First-principles data

Calculations on Ca3PbS4 [Pm-3m] with PBEsol yield a shear modulus (Hill average) of 37.15 GPa, a Young's modulus (Hill average) of 92.73 GPa, a highest zone-centre vibration of the computed cell of 225.1 cm⁻¹, a Poisson's ratio (Hill average) of 0.248, a longitudinal speed of sound in a polycrystal of 5.233 km/s and a transverse speed of sound in a polycrystal of 3.029 km/s. With r2SCAN, we obtain for B2 RuGa a density of states within about 0.2 eV of the Fermi level of 0.835 states/eV per atom, a mean Fermi velocity of 5.084 10⁵ m/s, a Drude plasma energy (mean over directions) of 7.606 eV and a resistivity times mean free path, ρλ (mean over directions) of 5.827 10⁻¹⁶ Ω m². With PBEsol, we obtain for fluorite-type strontium fluoride a volume of 16 Å³ per atom. When SrF2 (Fm-3m) is measured, the volume is 16.26 Å³/atom (diffraction). Calculations on wolframite-type indium tantalate with LDA yield a volume of 12 Å³ per atom. Measurements on InTaO4 (P2/c) find a volume of 11.98 Å³/atom (diffraction). With PBEsol, we obtain for AlCoCu2 [P4mm] a density of 7.706 g/cm³, a mean distance to the nearest neighbour of 2.424 Å, a lattice constant a of 2.906 Å, a lattice constant c of 5.436 Å and a mean distance from the Al site to its 14 nearest neighbours of 2.630 Å. With r2SCAN, we obtain for ε-tantalum nitride [P-62m] a volume of 11 Å³ per atom. When TaN (P-62m) is measured, the volume is 11.34 Å³/atom (diffraction). With r2SCAN, we obtain for 3C-SiC [F-43m] (+0.5% biaxial strain in the (001) plane) a theoretical band gap of 1.6 eV. Experiment gives unstrained SiC (3C, F-43m) a band gap of 2.36 eV (298 K). Calculations on fluorite-type SrCl2 [Fm-3m] with HSE06@PBE yield a theoretical band gap of 6.7 eV. As measured, it has a band gap of 7.5 eV. With PBEsol, we obtain for SbAuPdSn [P3m1] (remark: without LO-TO splitting) a highest zone-center phonon frequency of 187 cm⁻¹. Calculations on B3AlN4 [P3m1] with r2SCANh yield a theoretical smallest direct gap of 6.366 eV. With r2SCAN+SOC, we obtain for TaSiC2 [P-6m2] a formation energy of 0.2 eV per atom. With PET-OMAD-S (machine-learned potential), we obtain for NaSbTe2 [R-3m] (remark: without LO-TO splitting) a highest zone-center phonon frequency of 164 cm⁻¹.